DFT results

1. orthorhombic Cd2HgS2Te [Imm2]: mBEEF V/N 28.8 Å³/atom
2. rhombohedral KCa2InI6 (potassium calcium indium iodide) [R3]: LDA formation energy -1.69 eV per atom
3. hexagonal TaB2: HSE V/N 9.1 Å³/atom; vs experiment: volume 8.90 Å³/atom (diffraction)
4. Ag2CuIn [Pmmm]: PET-OMat-S (machine-learned potential) (remark: doubtful) formation energy 0.02 eV per atom
5. SbCrO3 [R3c]: HSE (remark: doubtful) formation energy -1.69 eV per atom
6. orthorhombic intermetallic TiWAl [Fmm2]: MACE-MPA-0 (machine-learned potential) B0 160 GPa
7. Ba2HfSe4 [I4/mmm]: r2SCAN+SOC calculated lowest direct bandgap 0.855 eV
8. trigonal TeAsF [P3m1]: rVV10 (remark: doubtful: it relaxed to a cell whose proportions differ from the given one's by over 8%; without LO-TO splitting) highest phonon wavenumber at q = 0 (without LO–TO splitting) 244 cm-1
9. hexagonal intermetallic NbNiAg [P63/mmc]: r²SCAN calculated density 9.666 g/cm^3, avg. NN distance rNN 2.580 angstrom, cell length a 4.399 angstrom, lattice constant c 5.320 angstrom, Ni-site bond length averaged over the 11 nearest neighbours 2.740 angstrom
10. orthorhombic AuInSb2 (gold indium antimonide) [Pmm2]: HSE (remark: doubtful: it relaxed to a cell whose proportions differ from the given one's by over 8%) calculated bandgap energy 0.00 eV
11. Ba2GdSbO6 double perovskite: r²SCAN (remark: without LO-TO splitting) highest phonon wavenumber at q = 0 (without LO–TO splitting) 761 cm-1
12. La2Au2Zn4InGa [C222]: optB86b-vdW density of states within about 0.4 eV of the Fermi energy 0.625 states/eV per atom
13. cubic CaHe2TiF6 [Fm-3m]: GGA-PBEsol calculated lowest direct bandgap 4.814 eV
14. tetragonal intermetallic NbRe3 [P42/mmc]: HSE density of states within about 0.2 eV of the Fermi energy 0.769 states/eV per atom
15. tetragonal YMgPt2Sb2 (yttrium magnesium platinum antimonide) [P-4m2]: PET-OMAD-S (machine-learned potential) V/N 22.0 Å³/atom
16. TiAlN2 [I41/amd]: r2SCAN+rVV10 V/N 8.9 Å³/atom
17. AlB2P2As [Imm2]: r²SCAN electron band mass 0.32 m0
18. orthorhombic Na6TePo2 [Immm]: r²SCAN cell length a 5.232 angstrom, unit-cell edge length b 7.401 angstrom, lattice constant c 15.69 angstrom, calculated density 3.736 g/cm^3, avg. NN distance rNN 3.179 angstrom, average distance between Na and its 4 nearest neighbours 3.204 angstrom
19. CoGe2 [Cmce], -1.5% biaxial strain in the (001) plane: r²SCAN calculated bandgap energy 0.00 eV; vs experiment: unstrained CoGe2 (phase not stated): band gap 0 eV (metallic, no gap)
20. tetragonal intermetallic Ta2W [I4/mmm]: r²SCAN V/N 17.3 Å³/atom
21. tetragonal SrMgSi (strontium magnesium silicide) [P42/mmc]: GGA-PBEsol V/N 29.1 Å³/atom
22. monoclinic Mg2Cd2STe3 [Cm], -3.6% (001) biaxial strain, out-of-plane dimension fixed: r²SCAN (remark: without LO-TO splitting) highest phonon wavenumber at q = 0 (without LO–TO splitting) 343 cm-1
23. monoclinic Tl2CdSnTe3Se [Cm]: r²SCAN calculated density 7.462 g/cm^3, avg. NN distance rNN 2.924 angstrom, cell length a 8.753 angstrom, unit-cell edge length b 12.59 angstrom, lattice constant c 6.211 angstrom, angle between the a and c axes of the conventional cell 134.2 degrees
24. trigonal Pd3Si2 (palladium silicide) [P-3m1]: PET-OMAD-S (machine-learned potential) V/N 14.8 Å³/atom
25. monoclinic intermetallic BaAu2AgZn2 [C2/m]: r²SCAN density of states within about 0.4 eV of the Fermi energy 0.350 states/eV per atom, highest zone-center phonon frequency of the computed cell 169.3 cm-1
26. TaNbCo [Fmmm]: GGA-PBEsol formation energy -0.23 eV per atom
27. AlNbO4 [I41md]: HSE cell length a 6.457 angstrom, lattice constant c 5.894 angstrom, calculated density 4.970 g/cm^3, avg. NN distance rNN 1.888 angstrom, average distance between Nb and its 6 nearest neighbours 1.977 angstrom
28. tetragonal PdSi (palladium silicide) [P4/nmm]: r²SCAN (remark: without LO-TO splitting) highest phonon wavenumber at q = 0 (without LO–TO splitting) 357 cm-1
29. rhombohedral Cd3HgZn3Te7 (cadmium mercury zinc telluride) [R3m]: PET-MAD-S 1.6 (machine-learned potential) (remark: without LO-TO splitting) highest phonon wavenumber at q = 0 (without LO–TO splitting) 192 cm-1
30. hexagonal ScHfN (scandium hafnium nitride) [P-6m2]: GGA-PBEsol V/N 15.1 Å³/atom
31. trigonal Sr2CdBr6 (strontium cadmium bromide) [P-31m], at 1.5 GPa: HSE06+D3 V/N 32.4 Å³/atom
32. hexagonal Hf3CuAl3Si2 (hafnium copper aluminum silicide) [P-62m]: GGA-PBEsol (remark: without LO-TO splitting) highest phonon wavenumber at q = 0 (without LO–TO splitting) 380 cm-1